DFT results

Experimentally, unstrained GeO2 (P42/mnm) has a C11 of 337.2 GPa (single crystal, ultrasonics). Experimentally, unstrained GeO2 (rutile structure, P42/mnm) has a C12 of 188.2 GPa (298 K) and a C13 of 187.4 GPa (298 K). Experimentally, unstrained GeO2 (tetragonal, P42/mnm) has a shear modulus of 150 GPa (isotropic average) and a Young's modulus of 378 GPa (isotropic average).
Q: What does PBEsol give for argutite (germanium dioxide) (ε_biax = -1.5% in the (001) plane)?
A: The VRH shear modulus G is 137.5 GPa, the modulus of elasticity (Hill average) is 350.4 GPa, the elastic stiffness c11 is 329.3 GPa, the elastic stiffness c12 is 215.7 GPa and the elastic stiffness c13 is 184.9 GPa.

Task: estimate the PET-MAD-S 1.6 (machine-learned potential) result for AuCuSn2 (P-3m1).
Answer: VRH shear modulus G 27.66 GPa, modulus of elasticity (Hill average) 74.64 GPa, elastic stiffness c11 111.6 GPa, elastic stiffness c12 72.06 GPa, elastic stiffness c13 56.02 GPa and elastic stiffness c33 154.5 GPa

Q: What does MACE-MPA-0 (machine-learned potential) give for fluorite-type AuGa₂?
A: The VRH shear modulus G is 13.73 GPa, the modulus of elasticity (Hill average) is 38.56 GPa, the elastic stiffness c11 is 78.58 GPa, the elastic stiffness c12 is 61.40 GPa, the elastic stiffness c44 is 18.80 GPa and the Poisson's ratio νH in the Hill approximation is 0.404.

Task: estimate the PET-OMAD-S (machine-learned potential) result for strontium digallide (SrGa₂) (P6/mmm).
Answer: VRH shear modulus G 27.15 GPa, modulus of elasticity (Hill average) 66.33 GPa, elastic stiffness c11 96.46 GPa, elastic stiffness c12 25.61 GPa, elastic stiffness c13 22.56 GPa and elastic stiffness c33 46.07 GPa

Measurements on NaNO3 (R-3c) find a shear modulus of 12 GPa (nitratine, single crystal, 298 K, isotropic average), a C11 of 56.81 GPa (ultrasonic), a C12 of 18.9 GPa (nitratine, single crystal, 298 K), a C13 of 17.96 GPa (ultrasonic) and a C33 of 37.4 GPa (soda niter, single crystal, 298 K).
Task: estimate the PET-OMAD-S (machine-learned potential) result for nitratine (sodium nitrate) (R3̄c).
Answer: VRH shear modulus G 15.28 GPa, modulus of elasticity (Hill average) 38.85 GPa, elastic stiffness c11 60.12 GPa, elastic stiffness c12 21.47 GPa, elastic stiffness c13 17.33 GPa and elastic stiffness c33 33.73 GPa

In the lab, KZnF3 (Pm-3m) shows a shear modulus of 39.2 GPa (perovskite, 295 K, Hill average of measured single-crystal constants, ultrasonic pulse), a C11 of 134.5 GPa, a C12 of 52.7 GPa and a C44 of 38.1 GPa.
Q: What does PBEsol give for perovskite potassium zinc fluoride?
A: The VRH shear modulus G is 36.63 GPa, the modulus of elasticity (Hill average) is 95.45 GPa, the elastic stiffness c11 is 138.4 GPa, the elastic stiffness c12 is 51.94 GPa and the elastic stiffness c44 is 32.79 GPa.

Q: What does PET-OMAD-S (machine-learned potential) give for chalcopyrite-type zinc tin antimonide?
A: The VRH shear modulus G is 20.42 GPa, the modulus of elasticity (Hill average) is 53.03 GPa, the elastic stiffness c11 is 60.01 GPa, the elastic stiffness c12 is 34.75 GPa, the elastic stiffness c13 is 35.29 GPa and the elastic stiffness c33 is 64.27 GPa.

Experiment gives KBr (Fm-3m) a shear modulus of 8 GPa (polycrystal, 97% dense), a Young's modulus of 27 GPa, a C11 of 34.5 GPa (293 K), a C12 of 5.7 GPa (295 K) and a C44 of 5.05 GPa (adiabatic).
Q: What does LDA give for NaCl-type potassium bromide?
A: The VRH shear modulus G is 9.74 GPa, the modulus of elasticity (Hill average) is 25.23 GPa, the elastic stiffness c11 is 50.98 GPa, the elastic stiffness c12 is 5.31 GPa and the elastic stiffness c44 is 5.04 GPa.

In the lab, CdTe (F-43m) shows a shear modulus of 14.2 GPa and a Young's modulus of 36.5 GPa (polycrystal, 298 K, hot-pressed). In the lab, CdTe (cubic, F-43m) shows a Debye temperature of 160 K. In the lab, CdTe (zincblende, F-43m) shows a Poisson's ratio of 0.41, a longitudinal speed of sound of 3.35 km/s and a transverse speed of sound of 1.7 km/s (300 K).
Q: What does PBEsol give for cadmium telluride (CdTe) (Cmc2₁)?
A: The VRH shear modulus G is 13.61 GPa, the modulus of elasticity (Hill average) is 36.80 GPa, the Poisson's ratio νH in the Hill approximation is 0.352, the vL (polycrystal) is 3.200 km/s, the vt (polycrystal) is 1.529 km/s and the Debye characteristic temperature from elastic data is 157.7 K.

Task: estimate the PET-OMAD-S (machine-learned potential) result for CdSe₃Zn₂ (I4̄m2).
Answer: VRH shear modulus G 22.59 GPa, modulus of elasticity (Hill average) 59.92 GPa, elastic stiffness c11 92.79 GPa, elastic stiffness c12 29.42 GPa, elastic stiffness c13 48.72 GPa and elastic stiffness c33 78.90 GPa

Task: estimate the PET-OMAD-S (machine-learned potential) result for Al₂GaN₂P (P3m1).
Answer: VRH shear modulus G 64.60 GPa, modulus of elasticity (Hill average) 166.5 GPa, elastic stiffness c11 212.6 GPa, elastic stiffness c12 89.22 GPa, elastic stiffness c13 71.92 GPa and elastic stiffness c33 301.9 GPa

Experimentally, BAs (F-43m) at ambient pressure has a C11 of 291 GPa (single crystal, 295 K, picosecond interferometry) and a C12 of 76 GPa (single crystal, 295 K, picosecond interferometry). Experimentally, BAs (cubic, F-43m) at ambient pressure has a Young's modulus of 388 GPa (single crystal) and a C44 of 149 GPa (single crystal, 298 K). Experimentally, BAs (zinc blende, F-43m) at ambient pressure has a shear modulus of 128 GPa (single crystal, from measured elastic constants).
Q: What does PBE give for cubic boron arsenide (F4̄3m) (at a pressure of 12 GPa)?
A: The VRH shear modulus G is 139.5 GPa, the modulus of elasticity (Hill average) is 332.4 GPa, the elastic stiffness c11 is 322.9 GPa, the elastic stiffness c12 is 107.8 GPa and the elastic stiffness c44 is 166.0 GPa.